Calculated properties

Zr2Co12GaSi6 (space group P1), middle pair | GFN1-xTB (tight binding) (remark: doubtful: it includes the strain energy of another functional's geometry) | energy change ΔE on forming the pair from isolated defects: 0.894 eV
La₃W₂N₆ (space group I4/mmm) | rev-vdW-DF2 | D(E) averaged from about 0.4 eV below to about 0.4 eV above EF: 0.327 states/eV per atom
InGa2TeSe2 (space group P3m1), S substituting for Te (site 2 of 2), 1 in 8 | HSE06+D3(BJ) | ΔE_sub: -0.8 eV
HfSn₄S₆Se₄ (space group P3m1), neutral V_Se defect (site 3 of 4), 45-atom supercell | HSE06+D3(BJ) | calculated widest gap in the density of states around EF: 1.062 eV | calculated HOMO-LUMO gap: 1.062 eV
PdNi₃ (space group C2/m) | DFT-PBEsol | total magnetic moment per atom: 0.6 Bohr magnetons per atom [experiment: Ni0.75Pd0.25 (alloy, Fm-3m): saturation moment per atom = 0.59 μB]
HfZrAg (space group P4/nmm) | DFT-PBEsol | lowest optical phonon frequency at Γ (imaginary shown as negative): 58.85 cm^-1
Sc₃Ir₂Zn (101) (space group P4/mmm), film thickness 9.1 Å | r2SCAN+D3(BJ)-ATM (remark: doubtful) | D(E) averaged from about 0.2 eV below to about 0.2 eV above EF: 0.684 states/eV per atom
Y₂VO₅ (space group C2/c), Ta_Y defect (6-fold site), 1-in-8 replacement | DFT-PBEsol | net magnetic moment of the simulation cell (spin only): 6 μB | largest local spin magnetic moment μ_spin: 1.149 μB
BaNiO₃ (barium nickelate) (space group P6₃mc), Cu_Ni defect, 1-in-6 replacement | vdW-DF2 | net magnetic moment of the simulation cell (spin only): 1 μB | largest local spin magnetic moment μ_spin: 0.358 μB
MgPd₂Sb (space group Fm-3m), Bi_Sb defect, 1-in-8 replacement | DFT-r2SCAN | D(E) averaged from about 0.4 eV below to about 0.4 eV above EF: 0.303 states/eV per atom
Zn2In3, (100) film, about 11 Å thick, with Ga for the outermost In | DFT-PBEsol | average nearest-neighbour interatomic distance: 2.714 Å | geometric thickness (center to center of the outermost atoms): 8.849 Å | nearest-neighbor distance between a substituted site and the rest of the film: 2.753 Å
Cd4HgS5 (space group Imm2), (010) surface, 10.3 Å film | TASK | calculated Eg (direct): 2.243 eV